{"compound": "orthorhombic MgVO₃", "space_group": "No. 63", "method": "r²SCAN+D3(BJ)-ATM", "largest spin moment on one atom [μB]": 0.788}
{"compound": "BaSrCrNbO6", "space_group": "F-43m", "method": "PBEsol+U", "remark": "not the ground state", "largest spin moment on one atom [μB]": 2.475}
{"compound": "PaCl4", "space_group": "I41/amd", "system": "(110) surface, 11.7 Å film", "method": "PBEsol", "largest spin moment on one atom [μB]": 1.049}
{"compound": "trigonal Cs₂SrMnBr₆(101̄0) slab", "space_group": "No. 164", "system": "film thickness 13.3 Å", "method": "r²SCAN+rVV10", "largest spin moment on one atom [μB]": 4.604}
{"compound": "monoclinic Co₃In₂O₈", "space_group": "No. 12", "method": "HSE06", "largest spin moment on one atom [μB]": 0.291}
{"compound": "MoVPt2Se8", "space_group": "P2", "system": "sheet, 1 layer", "method": "r²SCAN+rVV10", "remark": "doubtful", "largest spin moment on one atom [μB]": 1.506}
{"compound": "FePd₂O₆", "system": "nanosheet", "method": "PBEsol+SOC", "largest spin moment on one atom [μB]": 1.803, "largest orbital moment on one atom, in size [μB]": 0.086}
{"compound": "MnBiS2Cl", "space_group": "Pnma", "system": "(010) surface, 3.8 Å film", "method": "HSE06", "remark": "not the ground state", "largest spin moment on one atom [μB]": 4.483}
{"compound": "Ni2Mo3O8", "space_group": "P63mc", "measured": "ordered moment = 1.47 μB (hexagonal, polar honeycomb M2Mo3O8 type, single crystal, for Ni, 2 K, single-crystal neutron diffraction)", "method": "LDA+U", "largest spin moment on one atom [μB]": 1.742}
{"compound": "cubic Ga₃FeN₄", "space_group": "No. 215", "method": "AM05", "remark": "not the ground state", "largest spin moment on one atom [μB]": 3.421}
{"compound": "CuMoO4", "space_group": "Cmcm", "method": "HSE06", "largest spin moment on one atom [μB]": 0.786}
{"compound": "tetragonal PrSF", "space_group": "No. 129", "method": "GAM", "largest spin moment on one atom [μB]": 2.047}
{"compound": "CuPtF6", "space_group": "P-1", "system": "V substituting for Pt, 1 in 6", "method": "r2SCAN", "remark": "doubtful: the run may have ended in a false, metastable or unconverged electronic or spin state", "largest spin moment on one atom [μB]": 0.759}
{"compound": "rhombohedral KOsF₆(112̄0) slab", "space_group": "No. 148", "system": "film thickness 11.3 Å", "method": "optPBE-vdW", "largest spin moment on one atom [μB]": 2.195}
{"compound": "LiCrSe2", "space_group": "R-3m", "system": "(11-20) surface, 14.6 Å film", "method": "PBEsol+U+SOC", "largest spin moment on one atom [μB]": 3.526, "largest orbital moment on one atom, in size [μB]": 0.020}
{"compound": "trigonal RbScS₂O₈", "space_group": "No. 147", "system": "neutral hydrogen interstitial defect (Hᵢ), 36-atom host supercell", "method": "PBEsol+SOC", "remark": "doubtful: differences from other cells or methods may come from unequal k-meshes, smearings or other settings", "largest spin moment on one atom [μB]": 0.369}
{"compound": "Sr₃Rh₄Zn₂", "system": "film, in (001) orientation,, about 8 Å thick, orientation given in the ordered crystal's axes, with iridium in place of the outermost rhodium", "method": "LDA (VWN)", "largest spin moment on one atom [μB]": 0.000}
{"compound": "rhombohedral KRhF₆", "space_group": "No. 148", "method": "HSE12s", "largest spin moment on one atom [μB]": 1.294}
{"compound": "monoclinic H₄MnO₂Cl₂", "space_group": "No. 12", "method": "LDA", "remark": "not the ground state", "largest spin moment on one atom [μB]": 4.798}
{"compound": "rhombohedral K₂SrBe₂F₈", "space_group": "No. 166", "system": "gallium substituting for beryllium (Ga_Be), 1 in every 8 substituted", "method": "r²SCAN+D3(BJ)", "remark": "doubtful: differences from other cells or methods may come from unequal k-meshes, smearings or other settings", "largest spin moment on one atom [μB]": 0.169}
{"compound": "tetragonal PuOBr(100) slab", "space_group": "No. 129", "system": "film thickness 8.1 Å", "method": "PBEsol", "largest spin moment on one atom [μB]": 4.269}
{"compound": "rhombohedral MgCr₅Te₆Se₂", "space_group": "No. 160", "method": "HSE06", "largest spin moment on one atom [μB]": 3.916}
{"compound": "orthorhombic CuSiO₃", "space_group": "No. 51", "method": "PBEsol+SOC", "remark": "not the ground state", "largest spin moment on one atom [μB]": 0.634, "largest orbital moment on one atom, in size [μB]": 0.035}
{"compound": "Cs2NaTiBr6", "space_group": "Fm-3m", "system": "(110) surface, 11.5 Å film", "method": "HSE06", "largest spin moment on one atom [μB]": 0.916}
{"compound": "triclinic Rb₄CuSi₂O₇", "space_group": "No. 2", "method": "LDA", "largest spin moment on one atom [μB]": 0.483}
{"compound": "tetragonal ordered PuOI₀.₅Cl₀.₅", "space_group": "No. 99", "method": "HSE06", "largest spin moment on one atom [μB]": 4.367}
{"compound": "rhombohedral Ba₇Tl₁₃ZnS₁₄", "space_group": "No. 146", "method": "PBEsol", "largest spin moment on one atom [μB]": 0.303}
{"compound": "Mg2MnPd3", "space_group": "P-3m1", "system": "(10-10) surface, 3.8 Å film", "method": "r2SCAN", "remark": "not the ground state; doubtful: the result may have an error that comes from the set-up or the analysis", "largest spin moment on one atom [μB]": 4.398}
{"compound": "trigonal CsK₂ScP₂O₈", "space_group": "No. 164", "system": "neutral hydrogen interstitial defect (Hᵢ), 28-atom host supercell", "method": "r2SCAN", "largest spin moment on one atom [μB]": 0.387}
{"compound": "wolframite-type MgWO₄", "system": "molybdenum substituting for magnesium (Mo_Mg), 1 in every 4 substituted", "method": "r²SCAN+rVV10", "remark": "doubtful: differences from other cells or methods may come from unequal k-meshes, smearings or other settings", "largest spin moment on one atom [μB]": 1.864}
{"compound": "La2CoNiO6", "space_group": "R-3", "method": "r2SCAN", "largest spin moment on one atom [μB]": 1.470}
{"compound": "orthorhombic AgAlO₂", "system": "ruthenium substituting for silver (Ru_Ag), 1 in every 8 substituted", "method": "r2SCAN", "largest spin moment on one atom [μB]": 2.413}